[vdW-DF-cx] Sr3TiAl2O9 (P-3m1), -0.5% biaxial strain in the (0001) plane: electronic density of states near the Fermi level (within about 0.4 eV) = 0.559 states/eV per atom
[WC] Sn5S3Se2 (R-3m): mean atomic volume = 25 Å³/atom
[DFT (PBEsol)] W3TaCN3 (Pmm2): wavenumber of the lowest-lying optical phonon at the Brillouin zone centre (negative if imaginary) = 94.81 1/cm, electron-phonon coupling strength λ = 0.734, electron mean free path λ (300 K) = 5.088 nm
[DFT (PBEsol)] tantalum niobium molybdenum phosphide (Ta2Nb2MoP5) (P-6m2): mean atomic volume = 15 Å³/atom
[DFT (PBEsol)] sodium mercury aluminum sulfide (NaHg2AlS4) (I-42m) (remark: doubtful): ε(0) = 13
[DFT (PBEsol)] calcium indium aluminum germanide (CaInAlGe2) (P3m1) (remark: doubtful): intraband plasma energy for polarisation parallel to the basal plane = 2.515 eV
[DFT (PBEsol)] beta-Si3N4, +1.12% shear strain between [0001] and [11-20] (remark: without LO-TO splitting): ω_max(Γ) = 1040 1/cm [experimental value: unstrained Si3N4 (beta, P63/m): highest zone-centre phonon 1045 cm⁻¹ (ceramic, 300 K, micro-Raman)]
[DFT-LDA] barium lanthanum ruthenium oxide (Ba2LaRuO6) (P-1) (remark: not the ground state): net magnetization = 0.3 Bohr magnetons per atom
[BLYP] intermetallic VRuCoPt (Pmmm) (remark: doubtful: it includes the strain energy of another functional's geometry): excess enthalpy over a mechanical mixture of P4/mmm VRuPt2 and P4/mmm VRuCo2 = -19.63 meV per atom
[SevenNet-l3i5 (machine-learned potential)] HgZn3SeTe3 (R3m): mean atomic volume = 30 Å³/atom
[HSE06 hybrid DFT] magnesium cadmium zinc oxide (MgCd2Zn3O6) (P3m1): calculated minimum direct band gap = 1.500 eV
[r2SCAN+D3(BJ)-ATM] Y5N4 (R-3m): mean atomic volume = 17 Å³/atom